Computed values

Within GGA-PBEsol, NaLuP2O6 (space group R3) is found to have a volume per atom of 13.9 A^3/atom. When Ge (Fd-3m) is measured, the volume is 22.64 Å³/atom (298 K, diffraction). diamond-cubic Ge (space group Fd-3m) was studied in GFN1-xTB (tight binding), where its volume per atom equals 24.4 A^3/atom. Ge2 Si3 Sn1 (space group P3m1, no. 156) was studied in MACE-MPA-0 (machine-learned potential), where its volume per atom equals 23.6 A^3/atom. Within r2SCAN meta-GGA, Al1 N2 Sc1 (space group I4₁/amd, no. 141) (8 GPa) is found to have a volume per atom of 9.7 A^3/atom.